Simulation summary

FeIr$_2$Zn [P4/mmm], +1% biaxial strain in the (001) plane; r²SCAN+SOC; density of states within about 0.4 eV of the Fermi level: 0.682 states/eV per atom; largest spin moment on one atom: 2.982 μB; largest orbital moment on one atom, in size: 0.091 μB
NbO [P$\bar{6}$m2]; DFT-PBEsol; volume: 10.9 Å³/atom; vs experimental value: NbO (Pm-3m): volume = 12.44 Å³/atom (diffraction)
CaSc$_2$Pt$_3$ [P4/mmm]; PET-OMat-S (machine-learned potential); volume: 19.3 Å³/atom
RuCoSi [P4/nmm], +1.5% biaxial strain in the (001) plane; DFT-PBEsol; lattice constant a: 3.561 Å; lattice constant c: 5.741 Å; density: 8.579 g/cm³; mean distance to the nearest neighbour: 2.311 Å; shortest distance from Co to its first shell of neighbours: 2.303 Å; longest distance from Co to its first shell of neighbours: 2.643 Å
Ca$_3$STe$_2$ [P$\bar{3}$m1]; DFT-r2SCAN; mean electron effective mass: 0.39 m_e
CrGaB$_2$O$_6$ [R$\bar{3}$], +2.25% uniaxial strain along [0001], other dimensions held; DFT-HSE06; largest spin moment on one atom: 2.889 μB
beta-HgS [F$\bar{4}$3m], +2.4% uniaxial strain along [110]; SevenNet-l3i5 (machine-learned potential); energy relative to the unstrained cell: 1.868 meV/atom; uniaxial stress, positive in tension: 0.929 GPa
Sr$_2$CoB$_2$O$_6$ [C2/m], -1.5% biaxial strain in the (001) plane; PET-OMat-S (machine-learned potential); energy relative to the unstrained cell: 4.167 meV/atom; mean in-plane stress, positive in tension: -3.876 GPa